DFT results

When Ga₂AlP₂Sb (I4̄m2, No. 119) is calculated with HSE06@PBE, the theoretical smallest direct gap is 1.135 eV. We ran HSE06@PBE on AlTaO₄ (C2/m, No. 12) (-2.25% uniaxial strain along [010]) and found that its theoretical smallest direct gap is 6.428 eV. When MoWSSe₃ (P3m1, No. 156) (-3% uniaxial strain along [0001]) is calculated with B3LYP, the theoretical smallest direct gap is 1.804 eV. We ran HSE06@PBE on Hf₂ZrS₆ (P3̄m1, No. 164) (+1.5% shear strain between [11-20] and [1-100]) and found that its theoretical smallest direct gap is 2.531 eV. When ordered Ga₀.₅Al₀.₅As (P3m1, No. 156) is calculated with GW (G0W0@PBE), the theoretical smallest direct gap is 1.489 eV. When ordered Na₀.₅Li₀.₅Cl (P4/mmm, No. 123) is calculated with WC+SOC, the theoretical smallest direct gap is 5.408 eV. When Cs₂AgYBr₆ (Fm3̄m, No. 225) is calculated with PBE, the theoretical smallest direct gap is 3.781 eV. We ran HSE06@PBE on AlInO3 (R3c) (at 10 GPa) and found that its theoretical smallest direct gap is 4.032 eV. When MgTiO3 (R-3) is measured, the band gap is 3.7 eV (298 K). We ran GW (G0W0@PBEsol) on geikielite (MgTiO3) (R-3) and found that its theoretical smallest direct gap is 5.941 eV. We ran PBEsol on K3ScI6 (Fm-3m) and found that its theoretical smallest direct gap is 2.322 eV. Experimentally, W0.5Mo0.5S2 (alloy, P63/mmc) at ambient pressure has a smallest direct gap of 1.86 eV (300 K, A exciton transition energy, exciton binding not added). We ran HSE06 on ordered W₀.₅Mo₀.₅S₂ (P6̄m2, No. 187) (at 1.5 GPa) and found that its theoretical smallest direct gap is 2.058 eV. When LiCoOSe (R3m, No. 160) is calculated with GW (G0W0@PBE), the theoretical smallest direct gap is 1.114 eV. In experiments on InTe (I4/mcm), the band gap is 0.22 eV (polycrystal, optical absorption). We ran HSE06@PBE on InTe (P6̄m2, No. 187) and found that its theoretical smallest direct gap is 0.729 eV. When AlInGa4N6 (Cm) (+2.25% shear strain between [100] and [010]) is calculated with HSE06@PBE, the theoretical smallest direct gap is 2.624 eV. When ordered Hf₀.₇₅Zr₀.₂₅O₂ (P4̄m2, No. 115) (+2.4% biaxial strain in the (001) plane) is calculated with PBE0@PBE, the theoretical smallest direct gap is 6.736 eV. We ran AM05 on Cs₂SnCdI₆ (P4/m, No. 83) (+0.75% biaxial strain in the (100) plane) and found that its theoretical smallest direct gap is 1.499 eV. We ran r2SCANh on LuSc3Ga2Al2O12 (R3) (+2.4% uniaxial strain along [0001], other dimensions held) and found that its theoretical smallest direct gap is 5.688 eV. When ZnSiO₃ (C2/m, No. 12) (+3% uniaxial strain along [010]) is calculated with HSE06@PBE, the theoretical smallest direct gap is 4.543 eV. When Al0.5Ga1.5O3 (alloy, monoclinic beta, C2/m) is measured, the band gap is 5.15 eV (film, XPS energy loss onset). We ran PBE0@PBE on Ga3AlO6 (Cm) and found that its theoretical smallest direct gap is 5.371 eV. We ran PBEsol on ordered Mg₀.₅Cd₀.₅S (R3m, No. 160) (+1% biaxial strain in the (0001) plane) and found that its theoretical smallest direct gap is 1.819 eV. As measured, Zn0.75Mg0.25S (alloy, P63mc) has a band gap of 3.95 eV (film, 300 K, optical transmission). When MgZn3S4 (P3m1) (+3% biaxial strain in the (0001) plane) is calculated with PBE, the theoretical smallest direct gap is 1.930 eV. When PbSiS₃ (R3c, No. 161) (+1% uniaxial strain along [0001]) is calculated with SCAN, the theoretical smallest direct gap is 1.650 eV. In experiments on SiC (cubic, F-43m), the smallest direct gap is 6.0 eV (300 K). When SiC (P63/mmc) is calculated with GFN1-xTB (tight binding), the theoretical smallest direct gap is 4.147 eV. We ran r2SCAN on PbSnSTe (R3m, No. 160) (+2.4% biaxial strain in the (11-20) plane) and found that its theoretical smallest direct gap is 0.693 eV.